compound	space group	case	method	result	measured
Ni$_2$TiSi$_2$	I4/mmm, #139	-	WC	electronic DOS in a window of about ±0.2 eV centered on the Fermi energy 0.770 states/eV per atom	-
Cr$_3$Sr$_2$As$_2$O$_2$	I$\bar{4}$m2, #119	at 12 GPa	r2SCAN meta-GGA	electronic DOS in a window of about ±0.2 eV centered on the Fermi energy 0.227 states/eV per atom; spin polarisation in the vicinity of the Fermi level 2.78 %; largest atomic spin magnetic moment 3.158 Bohr magnetons	Cr3Sr2As2O2 (I4/mmm) at ambient pressure: ordered moment = 2.19 μB (for Cr, 4 K, neutron powder diffraction)